TM predicts that MoPt5 in P-62m has a V/N of 15 Å^3/atom. rev-vdW-DF2 predicts that SeO2 in Pmc21, #26 (+2% biaxial strain in the (010) plane) (remark: doubtful: it relaxed to a cell whose proportions differ from the given one's by over 8%) has a V/N of 15 Å^3/atom. When unstrained SeO2 (P42/mbc) is measured, the volume is 14.65 Å³/atom (173 K, diffraction). DFT-PBEsol predicts that LiCN in Pnma, #62 has a V/N of 17 Å^3/atom. Experimentally, it has a volume of 17.69 Å³/atom (diffraction). DFT (LDA) predicts that CuAgB2Se4 in I-4 (+1.5% biaxial strain in the (001) plane) has a V/N of 17 Å^3/atom.